Calculations on LiZrPd₂ in P6₃/mmc with r²SCAN yield an atomic volume of 17 Å3/atom.

With MACE-MPA-0 (machine-learned potential), we obtain for PbGe₃Te₄ in Pm an atomic volume of 31 Å3/atom.

With r²SCAN, we obtain for Sc4SiGeS2 in Cmmm an atomic volume of 19 Å3/atom.

With PBEsol, we obtain for SrCuS2 in Cmcm an atomic volume of 22 Å3/atom.

Calculations on KRbLiHgF₆ in P4/nmm with r²SCAN yield an atomic volume of 15 Å3/atom.

Calculations on Mg₂Hg₂ZnTe₅ in I4̄m2 (+1% (001) biaxial strain) with PBEsol yield an atomic volume of 33 Å3/atom.

With r²SCAN, we obtain for Ag₂CrSe₂F in Pmmn (antiferromagnetic order between adjacent (010) planes) an atomic volume of 18 Å3/atom.

With r2SCAN+D3(BJ), we obtain for V₂CAs₂ in R3̄m (+1.5% (0001) biaxial strain) an atomic volume of 15 Å3/atom.

Calculations on HfTiPt₉In in I4/mmm (4 GPa) with r²SCAN yield an atomic volume of 16 Å3/atom.

Calculations on Na₂Zn₂SbAs in P4̄m2 with SevenNet-l3i5 (machine-learned potential) yield an atomic volume of 23 Å3/atom.

With PET-OMat-S (machine-learned potential), we obtain for Rh5Ni2 in I4/mmm (at 2 GPa) an atomic volume of 13 Å3/atom.

With PET-MAD-S 1.6 (machine-learned potential), we obtain for K₄Cd₄As₂BiSb in I4mm an atomic volume of 30 Å3/atom.

Calculations on Ba3Ge2Si2 in Immm (+0.75% biaxial strain in the (001) plane) with PBEsol yield an atomic volume of 29 Å3/atom.

Calculations on LiCa2AgP2 in P-6m2 with r²SCAN yield an atomic volume of 20 Å3/atom.

Calculations on ZnS in P42/mnm with GAM yield an atomic volume of 22 Å3/atom. In experiments on ZnS (4-layer polytype, P63mc), the volume is 19.81 Å³/atom (diffraction).

With PET-MAD-S 1.6+D3(BJ) (machine-learned potential), we obtain for Ba3Sc4O9 in R-3 (-3% biaxial strain in the (0001) plane) an atomic volume of 14 Å3/atom.

With PET-MAD-S 1.6+D3(BJ) (machine-learned potential), we obtain for zirconium molybdate (ZrMo₂O₈) in C2/m (ε_[001] = +0.8%, uniaxial) an atomic volume of 15 Å3/atom. In experiments on unstrained ZrMo2O8 (C2/c), the volume is 13.00 Å³/atom (diffraction).

With PET-OMAD-S (machine-learned potential), we obtain for ScBiS₂ in C2/c an atomic volume of 24 Å3/atom.

Calculations on MnAl₆Ge₂ in P6̄2m with r²SCAN yield an atomic volume of 16 Å3/atom.

Calculations on Heusler MnCo₂Si in Fm3̄m with TM yield an atomic volume of 11 Å3/atom. Experiment gives it a volume of 11.09 Å³/atom (diffraction).

Calculations on zinc diphosphide (ZnP₂) in R3m (-0.5% (112̄0) biaxial strain) with LDA yield an atomic volume of 15 Å3/atom. Experimentally, unstrained ZnP2 (P41212) has a volume of 19.99 Å³/atom (diffraction).

With LDA, we obtain for HfIn₂F₈ in C2/m an atomic volume of 16 Å3/atom.

With r²SCAN, we obtain for Zr₂RuSi₂ in Immm an atomic volume of 17 Å3/atom.

With PBEsol, we obtain for InGaPSb in P-4m2 an atomic volume of 27 Å3/atom.

Calculations on Ba₂Cd₄Si₃GeO₁₄ in Pm with PBEsol yield an atomic volume of 16 Å3/atom.

With PBEsol, we obtain for MgCd3S4 in P21/m an atomic volume of 19 Å3/atom.

Calculations on InGa₂TeSe₂ in P3m1 (+1% (0001) biaxial strain) with HSE06+D3 yield an atomic volume of 29 Å3/atom.

With PBEsol, we obtain for Sc₅GaTe₄ in I4/m (1 GPa) an atomic volume of 23 Å3/atom.

With MACE-MPA-0 (machine-learned potential), we obtain for CoPtNiSi₆ in P3m1 an atomic volume of 14 Å3/atom.

Calculations on NiBiF5 in C2/c (spins parallel) with PBEsol yield an atomic volume of 15 Å3/atom.

With r²SCAN, we obtain for dicesium uranyl tetrachloride (Cs₂UO₂Cl₄) in C2/m (+4.5% (010) biaxial strain) an atomic volume of 31 Å3/atom. As measured, unstrained Cs2UO2Cl4 (C2/m) has a volume of 28.39 Å³/atom (20 K, diffraction).

With PBEsol, we obtain for SnGeSeTe in Pmmm (at 2 GPa) an atomic volume of 26 Å3/atom.